r2SCAN+rVV10 run on ordered Ga0.2Al0.8Sb in Imm2, #44 finished: calculated band gap E_g = 1.25 eV; vs measured: Ga0.2Al0.8Sb (alloy, F-43m): band gap 1.49 eV (300 K, cast ingot, p-type 8.6e17 to 2.8e18 cm-3, optical)
PBEsol run on LaScB2O6 in R-3 finished: average volume per atom = 11.7 Å³ per atom
PBE run on SnSiO4 in P63mc finished: electron effective mass = 0.47 m_e
SevenNet-0 (machine-learned potential) run on Ba2BiNbO6 in Amm2, #38 finished: E_form = -2.40 eV atom⁻¹
PBE run on monoclinic NaOH, uniaxial strain ε = -1.6% along [001] finished: calculated direct gap E_g,dir = 2.907 eV
PET-OMat-S+D3(BJ) (machine-learned potential) run on Sr2InTaO6 in C2/m, #12, +2% equibiaxial strain in (100) finished: average volume per atom = 13.9 Å³ per atom; vs measured: unstrained Sr2InTaO6 (C2/m): volume 13.61 Å³/atom (diffraction)
PBE run on VMnAl2B2 in Amm2, #38, +2% equibiaxial strain in (001) finished: electronic density of states near the Fermi level (within about 0.2 eV) = 0.405 states/eV per atom, spin polarisation in the vicinity of the Fermi level = 19.56 %, maximum atom-resolved spin moment = 1.141 Bohr magnetons
MACE-MPA-0+D3(BJ) (machine-learned potential) run on PtS2 in P-3m1, #164 (remark: doubtful: it relaxed to a cell whose proportions differ from the given one's by over 8%) finished: single-crystal elastic constant C44 = 16.37 GPa, ν_H = 0.274
PBE+U run on LiLaNi2F8 in I422, #97 finished: a = 5.398 Å, unit cell dimension c = 10.68 Å
PBEsol run on NaI in Fm-3m, #225, -1.2% equibiaxial strain in (001) finished: average volume per atom = 32.0 Å³ per atom; vs measured: unstrained NaI (Fm-3m): volume 33.90 Å³/atom (diffraction)
PBE run on WCo2Cu in P3m1 finished: electronic density of states near the Fermi level (within about 0.2 eV) = 1.084 states/eV per atom, average electron speed at the Fermi level = 2.707 10⁵ m/s, spin polarisation in the vicinity of the Fermi level = -43.04 %, maximum atom-resolved spin moment = 1.644 Bohr magnetons
GW (G0W0 from PBE) run on TiSnS4 in P3m1, #156 finished: calculated direct gap E_g,dir = 1.605 eV
r2SCAN run on Hf4CN3 in C2/m, started as C2/m (form 1) finished: electronic density of states near the Fermi level (within about 0.4 eV) = 0.243 states/eV per atom
PET-OMat-S (machine-learned potential) run on Co2ZrSnH6 in Amm2, #38 finished: average volume per atom = 8.7 Å³ per atom
LDA run on NbWMo2Se8 in Pmm2, #25 finished: calculated band gap E_g = 0.00 eV
LDA run on Ba2ZrTiO6 in P4/mmm, #123, ε = +2% along [110], all other strain components zero finished: strain energy per atom = 4.858 meV/atom, uniaxial stress (tension positive) = 6.156 GPa
PBEsol run on TaSi3C4 in P3m1 finished: mass density = 5.756 g/cm³, average distance from each atom to its closest neighbor = 1.921 Å, a = 3.137 Å, unit cell dimension c = 10.61 Å, avg. NN distance at the Ta site (4 neighbors) = 2.064 Å
LDA run on 19H-SiC finished: calculated direct gap E_g,dir = 3.070 eV; vs measured: SiC (cubic, F-43m): smallest direct gap 6.0 eV (300 K)
PBE run on In2AuCl3 in P-3m1, #164 finished: electron effective mass = 0.31 m_e
HSEsol run on Al4TeSeS2 in P3m1, #156 finished: calculated band gap E_g = 1.31 eV
r2SCAN run on wurtzite SiGe in P63mc, +2.4% biaxial strain in the (0001) plane finished: strain energy per atom = 15.49 meV/atom, mean in-plane stress σ_∥ (positive = tensile) = 4.773 GPa
PBEsol run on CuTaS3 in Pnma, -1.2% biaxial strain in the (001) plane finished: a = 9.268 Å, b = 3.427 Å, unit cell dimension c = 11.81 Å, mass density = 6.033 g/cm³, average distance from each atom to its closest neighbor = 2.260 Å, distance from sulfur to the closest atom in its first coordination shell = 2.242 Å; vs measured: CuTaS3 (Pnma): a = 9.49, b = 3.53, c = 11.82 Å (diffraction, on the paper's own axes)
r2SCAN run on Ni2Ge in Pnma, #62 finished: electronic density of states near the Fermi level (within about 0.4 eV) = 0.436 states/eV per atom
PBEsol run on KCdSb in P4/nmm, #129, uniaxial strain ε = -1.5% along [110] (remark: doubtful) finished: wavenumber of the lowest-lying optical phonon at the Brillouin zone centre (negative if imaginary) = 32.08 cm-1
r2SCAN+D4 run on antifluorite K2Se finished: average volume per atom = 37.4 Å³ per atom; vs measured: volume 37.69 Å³/atom (diffraction)
r2SCAN run on TiTaC2 in P2/m, #10 finished: a = 5.391 Å, b = 3.118 Å, unit cell dimension c = 7.631 Å, mass density = 9.819 g/cm³, average distance from each atom to its closest neighbor = 2.177 Å, conventional-cell β = 90.06 °
PBE+D3(BJ) run on Ag2SiO3 in P2_1/m, #11, in the Ag2CO3 lattice (remark: doubtful: the gap is so narrow that the bands may be crossed or inverted) finished: calculated direct gap E_g,dir = 0.852 eV
revPBE run on tetragonal perovskite PbTiO3, +2.4% equibiaxial strain in (100) finished: average volume per atom = 14.8 Å³ per atom; vs measured: unstrained PbTiO3 (P4mm): volume 12.66 Å³/atom (90 K, diffraction)
PET-OMAD-S (machine-learned potential) run on Y2PdInGe4 in P4/mmm, #123 finished: wavenumber of the lowest-lying optical phonon at the Brillouin zone centre (negative if imaginary) = 28.79 cm-1
PBE+SOC run on β-AgI finished: average volume per atom = 37.3 Å³ per atom; vs measured: volume 34.03 Å³/atom (diffraction)
PET-MAD-S 1.6 (machine-learned potential) run on gamma-Ag3SI finished: average volume per atom = 23.9 Å³ per atom; vs measured: volume 23.06 Å³/atom (diffraction)
r2SCAN+rVV10 run on Cr2OTeI2 in Pmm2, #25 finished: total magnetic moment per atom = 1.03 μB per atom